Calculated properties

SrCo2PAs in I4mm / LDA / magnetic moment: 0.07 μB/atom
NiCu3Al in Cm / MS-B86bl / magnetic moment: 0.07 μB/atom
CaZrO3 in Cmcm / r²SCAN+D3(BJ) / volume: 12.5 Å³/atom [expt.: CaZrO3 (Pm-3m): volume = 12.99 Å³/atom (diffraction)]
NaTl2CrCl6(10-10) surface in P-3m1, 11.9 Å thin film / TASK / magnetic moment: 0.30 μB/atom